Li$_4$Ce$_3$Ge$_4$ (lithium cerium germanide) (space group Immm, No. 71) | DFT-r2SCAN | volume 20.5 Å³/atom [experimental value: volume = 20.66 Å³/atom (200 K, diffraction)]
AgCoCl$_4$ (silver cobalt chloride) (space group P2/c, No. 13) | r²SCAN+U+rVV10 | volume 22.3 Å³/atom